First-principles data

Lu₂BaF₈ (space group C2/m, #12)
functional: hybrid DFT (HSE06)
calculated E_gap: 9.45 eV

YLiC (space group P6̄m2, #187)
functional: hybrid DFT (HSE06)
calculated E_gap: 0.00 eV

Cd₉Te₈Cl₂ (space group C2, #5)
functional: r2SCAN+rVV10
calculated E_gap: 1.36 eV

Cs2SiP2 (space group Ibam)
functional: DD-r2SCANH with spin-orbit coupling
calculated E_gap: 2.58 eV

CuPt₃NiY (space group P6̄m2, #187)
functional: DFT (r2SCAN)
calculated E_gap: 0.00 eV

ZnGeSbP (space group P2221)
functional: hybrid DFT (HSE06)
calculated E_gap: 1.33 eV

NiTcLiSi (space group F4̄3m, #216)
functional: DFT (r2SCAN)
calculated E_gap: 0.00 eV

In₃Li₂ (space group P4/mmm, #123)
functional: DFT-PBEsol
calculated E_gap: 0.00 eV

brannerite-type CdV2O6 (space group C2/m)
functional: hybrid DFT (HSE06)
calculated E_gap: 3.62 eV

MoMgPb₂O₆ (space group Pmn2₁, #31)
functional: hybrid DFT (HSE06)
calculated E_gap: 2.65 eV

CdCu₂Y₂ (space group Cmmm, #65)
functional: DFT (r2SCAN)
calculated E_gap: 0.00 eV

CaGeO₃ (space group R3̄c, #167)
functional: DD-r2SCANH with spin-orbit coupling
calculated E_gap: 4.86 eV

Rb2LiVO4 (space group Cc)
functional: hybrid DFT (HSE06)
calculated E_gap: 5.59 eV
experiment: Rb2LiVO4 (Cmc21): optical gap = 3.8 eV (at an unstated temperature, by diffuse reflectance, on a polycrystalline sample)

SnNaP (space group R3m, #160)
functional: DD-r2SCANH with spin-orbit coupling
calculated E_gap: 1.19 eV
experiment: SnNaP (P63mc): band gap = 0.95 eV (powder, diffuse reflectance)

Tl₂BH₄Cl (space group R3m, #160)
functional: DD-r2SCANH with spin-orbit coupling
calculated E_gap: 4.50 eV

TiCdCs₂Se₄ (space group C2/c, #15)
functional: hybrid DFT (HSE06)
calculated E_gap: 2.32 eV

LiAlTe₂O₆ (space group P3m1, #156)
functional: hybrid DFT (HSE06)
calculated E_gap: 5.57 eV

HgCl2 (space group Pnma)
functional: hybrid DFT (HSE06)
calculated E_gap: 4.11 eV
experiment: band gap = 4.4 eV

In₂Mg₂SrN₄ (space group Cm, #8), start: r²SCAN
functional: GW (G₀W₀@r2SCAN)
calculated E_gap: 1.84 eV

hexagonal BiPO₄ (space group P3₁21, #152)
functional: DD-r2SCANH with spin-orbit coupling
calculated E_gap: 6.34 eV
experiment: BiPO4 (P21/c): band gap = 3.87 eV (powder, diffuse reflectance)

ZrMoGa (space group I4/mmm)
functional: DFT (r2SCAN)
calculated E_gap: 0.00 eV

PbZrO3 (space group Amm2)
functional: DFT (r2SCAN)
calculated E_gap: 3.12 eV

Ba₂B₃S₆Cl (space group R32, #155)
functional: hybrid DFT (HSE06)
calculated E_gap: 3.96 eV

ThCs₂O₃ (space group C2/m, #12)
functional: DD-r2SCANH with spin-orbit coupling
calculated E_gap: 5.44 eV